{"formula": "TiCu", "sg": "#47", "case": "lattice fixed to that of TiIr", "xc": "r²SCAN", "total magnetic moment per atom [μB/atom]": 0.57}
{"formula": "Lu2In2Se5S", "sg": "#8", "xc": "optB88-vdW", "electron effective mass m* [m_e]": 0.13}
{"formula": "MgCdZnTeSe2", "sg": "#5", "xc": "PBEsol", "directionally averaged hole effective mass (harmonic mean) [m_e]": 0.271, "G_VRH [GPa]": 17.01, "polycrystalline Young's modulus (Hill) [GPa]": 45.78, "largest normal-mode wavenumber at the simulation cell's Brillouin-zone center [cm^-1]": 296.3, "E_mix (ref. MgCdZnSe3 and MgCdZnTe3, both Imm2) [meV per atom]": 6.192, "Poisson's ratio (Hill)": 0.346}
{"formula": "IrRh5Co4", "sg": "#65", "xc": "r²SCAN", "remark": "not the ground state", "DOS within ~0.4 eV of EF [states/eV per atom]": 1.107, "spin polarisation near the Fermi level [%]": -24.52, "largest on-site spin moment [Bohr magnetons]": 2.231}
{"formula": "CaInPd2", "sg": "#123", "xc": "LDA", "V/N [Å^3/atom]": 17.7}
{"formula": "AlGaN2", "sg": "#26", "xc": "PBEsol", "bulk elastic modulus [GPa]": 196}
{"formula": "RaMgPH", "sg": "P3m1", "xc": "r²SCAN", "formation energy per atom [eV per atom]": -0.87}
{"formula": "Cs2NaLiZn2Se4", "sg": "C222", "xc": "optB88-vdW", "electron effective mass m* [m_e]": 0.19}
{"formula": "Zn2GeTe4", "sg": "#82", "xc": "vdW-DF3-opt2", "formation energy per atom [eV per atom]": -0.22}
{"formula": "TiNbO4", "sg": "#65", "xc": "MACE-MPA-0 (machine-learned potential)", "remark": "without LO-TO splitting", "highest optical phonon frequency at Γ [cm^-1]": 578}
{"formula": "Li2NaInCl6", "sg": "#146", "xc": "HSE06", "remark": "without LO-TO splitting", "highest optical phonon frequency at Γ [cm^-1]": 279}
{"formula": "Li2InGaTe4", "sg": "I-4", "xc": "PET-OMat-S (machine-learned potential)", "bulk elastic modulus [GPa]": 25}
{"formula": "Zr4PtGe", "sg": "#97", "xc": "PBEsol", "bulk resistivity at room temperature [μΩ·cm]": 86.4}
{"formula": "Ti4MoWAl6", "sg": "#12", "xc": "PET-OMat-S (machine-learned potential)", "lowest Γ-point phonon frequency excluding acoustic modes (imaginary reported as negative) [cm^-1]": 113.7}
{"formula": "Sr3Ca3CoCu2Al3", "sg": "#8", "case": "pressurized to 2 GPa", "xc": "r²SCAN", "maximum distance from Sr to its first-shell neighbors [Å]": 3.335, "relative change in volume ΔV/V0 [%]": -7.064}
{"formula": "In4NP3", "sg": "P-4m2", "xc": "HSE06", "theoretical bandgap energy [eV]": 0.60}
{"formula": "V5NbC2N4", "sg": "#38", "case": "lattice fixed to that of Ta5NbC2N4", "xc": "r²SCAN", "DOS within ~0.4 eV of EF [states/eV per atom]": 0.401}
{"formula": "MgCd2Zn2S5", "sg": "#44", "case": "under biaxial strain of -1% in the (001) plane", "xc": "PBEsol", "strain energy [meV per atom]": 0.894, "half-trace of the in-plane stress tensor (compression negative) [GPa]": -0.659}
{"formula": "HgAlSI", "sg": "P3m1", "xc": "RPA@r2SCAN", "formation energy per atom [eV per atom]": -0.83}
{"formula": "CoMn", "sg": "Pm-3m", "xc": "PBEsol", "V/N [Å^3/atom]": 11.1}
{"formula": "In2GaN2As", "sg": "#156", "xc": "LDA", "V/N [Å^3/atom]": 17.2}
{"formula": "ScGa2AlN4", "sg": "P2/m", "xc": "TM", "electron effective mass m* [m_e]": 0.30}
{"formula": "MoSTe", "sg": "#12", "xc": "SevenNet-l3i5 (machine-learned potential)", "remark": "doubtful: it includes the strain energy of another functional's geometry", "formation energy per atom [eV per atom]": -0.40}
{"formula": "Ba3Ti2S7", "sg": "I4/mmm", "case": "at 1 GPa", "xc": "LDA", "DOS within ~0.4 eV of EF [states/eV per atom]": 0.268}
{"formula": "TiVWN3", "sg": "P-6", "xc": "MACE-MPA-0 (machine-learned potential)", "lowest Γ-point phonon frequency excluding acoustic modes (imaginary reported as negative) [cm^-1]": 178.1}
{"formula": "BeHg3TeS3", "sg": "R3m", "case": "-2.4% uniaxial strain along [1-100], other dimensions held", "xc": "HSE06", "theoretical bandgap energy [eV]": 1.22}
{"formula": "InAlMo2O8", "sg": "#164", "case": "under biaxial strain of +1% in the (0001) plane", "xc": "PBEsol", "theoretical minimum direct band gap [eV]": 3.097}
{"formula": "Ba2SrMgS4", "sg": "#10", "xc": "PBEsol", "electron effective mass m* [m_e]": 0.44}
{"formula": "PtNi3Al4", "sg": "#65", "xc": "LDA", "V/N [Å^3/atom]": 12.1}
{"formula": "CsO3Cl", "sg": "P21/m", "xc": "HSE06", "V/N [Å^3/atom]": 23.4, "lab value": "CsO3Cl (R3m): volume 19.67 Å³/atom (298 K, diffraction)"}
{"formula": "Cd6MgS7", "sg": "#160", "xc": "r2SCAN0", "theoretical bandgap energy [eV]": 3.26}
{"formula": "Pb2FeWO6", "sg": "#225", "case": "lattice fixed to that of Ba2FeWO6", "xc": "AM05", "total magnetic moment per atom [μB/atom]": 0.40}